Simulation summary

We ran MACE-MPA-0 (machine-learned potential) on CuAl4 (space group C2/m) and found that its shear modulus (Hill average) is 19.30 GPa, its Young's modulus (Hill average) is 53.82 GPa, its Poisson's ratio (Hill average) is 0.394, its longitudinal speed of sound in a polycrystal is 5.472 km/s, its transverse speed of sound in a polycrystal is 2.288 km/s and its elastic Debye temperature is 309.4 K.
We ran DFT (PBE) on a (1 0 0) slab of Ag2CoSn (space group P4/nmm, No. 129) (6.1 Å film) (remark: doubtful: it includes the strain energy of another functional's geometry) and found that its surface energy is 0.95 J/m².
We ran DFT (PBEsol) on VWSi4 (space group Cmmm, No. 65) and found that its lowest optical phonon at the zone centre (negative if imaginary) is 177.5 cm⁻¹.
We ran DFT (PBEsol) on As substituting for Se (10-fold site) in a sheet of PdTa2S4Se2 (16.7% As) and found that its height between the outermost atoms is 3.838 Å, its mean distance from the doped site to its 10 nearest neighbours is 2.939 Å and its change in area per atom is 0.338 %.
When MoTaSTe3 (space group P3m1) is calculated with r2SCAN+rVV10 (remark: doubtful), the density of states within about 0.4 eV of the Fermi level is 0.466 states/eV per atom.
We ran RPBE+D3 on a nanosheet of monoclinic As2Se3 (space group P21/c, No. 14) (3 layers) and found that its computed smallest direct gap is 1.739 eV. Experimentally, bulk As2Se3 (phase not stated) has a smallest direct gap of 2.2 eV (single crystal, optical absorption and photoconduction).
We ran r2SCAN+rVV10 on a neutral W vacancy (next to 2 Se, 4 Te and 2 W) in W2Mo2SeTe7 (space group Pm, No. 6) (24-atom cell) and found that its mean outward shift of the defect site's first shell of neighbours is 0.052 Å and its largest shift of a host atom is 0.599 Å.
We ran DFT (PBEsol) on In replacing Hg (next to 1 S and 3 Te) in Hg2STe (space group R3m, No. 160) (1 in 14) and found that its lattice constant a is 4.404 Å, its lattice constant c is 21.53 Å, its mean distance from the doped site to its 4 nearest neighbours is 2.705 Å and its change in volume per atom is 0.755 %.
When a neutral Ta vacancy (site 1 of 2) in LaYTa2O8 (space group C2, No. 5) (24-atom cell, from the pure elements) is calculated with AM05 (remark: doubtful: it includes the strain energy of another functional's geometry), the formation energy is 17.19 eV.
When a (0 0 1) slab of orthorhombic SrCuO2 (4.0 Å film) is calculated with DFT (PBE), the surface energy is 0.75 J/m².
We ran DFT (PBEsol) on a (0 1 0) slab of Ta2O5 (space group Cmmm, No. 65) (6.6 Å film) and found that its ionization energy is 5.68 eV.
When a neutral Ta vacancy (site 1 of 2) in Ta2WMoS8 (space group Pmm2, No. 25) (24-atom cell) is calculated with optB88-vdW, the density of states within about 0.4 eV of the Fermi level is 0.486 states/eV per atom.
We ran PBE0@PBE on Ba2ZrSnO6 (space group P4/mmm, No. 123) and found that its computed widest gap near the Fermi level is 4.685 eV and its computed gap between filled and empty levels is 4.685 eV. Experiment gives BaZr0.5Sn0.5O3 (alloy, Pm-3m) a band gap of 4.2 eV (UV-vis diffuse reflectance at room temperature).
When S replacing P in a sheet of PbPTe3 (1 in 6) is calculated with DFT (PBEsol) (remark: doubtful), the net spin moment of the cell is 0.500 μB and the largest spin moment on one atom is 0.050 μB.
When CoCuInSb (space group Pmn21, No. 31) is calculated with SevenNet-l3i5 (machine-learned potential), the formation energy is -0.01 eV per atom.
We ran DFT (PBE) on neutral interstitial H in NbWMo2S8 (space group P1, No. 1) (24-atom cell, from the pure elements) (remark: doubtful: it includes the strain energy of another functional's geometry) and found that its formation energy is -0.05 eV.